DFT results

- ordered Ga0.2Al0.8N in Imm2, +1% strain along [100], no Poisson relaxation: r2SCANh theoretical VBM–CBM gap 4.48 eV
- intermetallic MoRu2Ni2 in I4mm: DFT (LDA) electronic DOS in a window of about ±0.2 eV centered on the Fermi energy 1.197 states/eV per atom
- Ba4Ca3ScSb4 (barium calcium scandium antimonide) in I-42m: vdW-DF3-opt1 cell volume per atom 34.5 Å^3/atom
- AuAgCo2Ca2Ge4 in C222: optB86b-vdW (remark: not the ground state; doubtful: it includes the strain energy of another functional's geometry) energy relative to the composition-weighted average of CaCoAuGe2 and CaCoAgGe2 in their I-4m2 forms -0.857 meV atom⁻¹
- Mg2Hg2Se3Te in P3m1, +2% biaxial strain in the (0001) plane: DFT (LDA) cell volume per atom 29.3 Å^3/atom
- Zr2NbNi2 in Immm: PET-OMat-S (machine-learned potential) cell volume per atom 17.5 Å^3/atom
- vanadium digermanide in I4/mmm: DFT-PBEsol formation energy per atom -0.24 eV/atom
- Ni3Sn in P63/mmc: PET-OMat-S (machine-learned potential) cell volume per atom 12.9 Å^3/atom; vs lab value: volume = 12.89 Å³/atom (diffraction)
- RbBaSb in F-43m: PET-OMAD-S (machine-learned potential) incompressibility 20 GPa
- CaRh3GaGe (calcium rhodium gallium germanide) in P-6m2: MS-PBEl formation energy per atom -0.72 eV/atom
- intermetallic Ir2PtCuAl2 in C2: PET-OMat-S (machine-learned potential) (remark: without LO-TO splitting) highest Γ-point phonon frequency 321 cm⁻¹
- InAl2P2N in P3m1: PET-OMAD-S (machine-learned potential) cell volume per atom 18.6 Å^3/atom
- Ag3CuCl4 in I-42m: PET-OMat-S (machine-learned potential) formation energy per atom -0.57 eV/atom
- scandium oxide in C2/m: DFT-r2SCAN cell volume per atom 12.0 Å^3/atom; vs lab value: Sc2O3 (Ia-3): volume = 11.96 Å³/atom (diffraction)
- ZnCu2GeSeS3 in Cm: r2SCAN+rVV10 mh* (harmonic average over directions) 0.340 m_0, energy relative to the composition-weighted average of Cu2ZnGeSe4 and Cu2ZnGeS4 in their I-42m forms 4.151 meV atom⁻¹
- ordered Sn0.4Si0.2Ge0.4 in Cm: PET-OMat-S (machine-learned potential) incompressibility 49 GPa
- MnGe4 (manganese germanide) in Im-3m: DFT-r2SCAN formation energy per atom 0.23 eV/atom
- GaLiSTe in Cc: BLYP me* 0.29 m_0
- CsCl3 in R-3m: HISS (remark: without LO-TO splitting) highest Γ-point phonon frequency 293 cm⁻¹
- Sn2Hf3SSe9 in P3m1: r2SCAN+rVV10 cell volume per atom 25.4 Å^3/atom
- ZrTa2C (zirconium tantalum carbide) in Cmmm: HISS electronic DOS in a window of about ±0.2 eV centered on the Fermi energy 0.433 states/eV per atom, mean carrier speed at the Fermi energy 4.934 10⁵ m/s
- Heusler AlCo2Ti in Fm-3m, -1% uniaxial deformation along [110]: DFT-r2SCAN cell volume per atom 12.1 Å^3/atom
- intermetallic Ti3Mo3IrAl in R3: DFT-r2SCAN cell volume per atom 15.4 Å^3/atom
- copper metasilicate in Pmma, -1.5% uniaxial deformation along [010]: HSE06+D3(BJ) (remark: not the ground state) cell volume per atom 11.1 Å^3/atom; vs lab value: unstrained CuSiO3 (R-3): volume = 15.50 Å³/atom (diffraction)
- TiHf3C2N2 in P-6m2: SevenNet-l3i5 (machine-learned potential) incompressibility 224 GPa
- Al2SiGeTe6 in Cm: DFT-HSE06 theoretical VBM–CBM gap 1.68 eV
- Sr2Ir2GaSi (strontium iridium gallium silicide) in P4mm: DFT-PBEsol electronic DOS in a window of about ±0.4 eV centered on the Fermi energy 0.479 states/eV per atom
- intermetallic Pt5In in P-62m, +1.6% biaxial strain parallel to (0001): DFT-HSE06 electronic DOS in a window of about ±0.2 eV centered on the Fermi energy 0.788 states/eV per atom, total energy per atom referenced to zero strain 3.900 meV atom⁻¹, half-trace of the in-plane stress tensor (compression negative) 1.823 GPa
- PbNb2GaSb2 (lead niobium gallium antimonide) in P-4m2, constrained to the GeNb2GaSb2 lattice: mBEEF electronic DOS in a window of about ±0.2 eV centered on the Fermi energy 0.357 states/eV per atom
- Cs4PdPtH4 (cesium palladium platinum hydride) in Cmmm: DFT-r2SCAN formation energy per atom -0.35 eV/atom
- AlNiP in I4/mmm: PET-OMat-S (machine-learned potential) formation energy per atom -0.40 eV/atom
- Fr2ZnH4 (francium zinc hydride) in I4/mmm: DFT-PBEsol me* 0.29 m_0